Simulation summary

Calculations on Ar (R-3m) (at 2 GPa) with r2SCAN+D3(BJ) yield a theoretical VBM–CBM gap of 9.93 eV. Experiment gives Ar (Fm-3m) at ambient pressure a band gap of 14.16 eV (limit of the j=3/2 exciton series).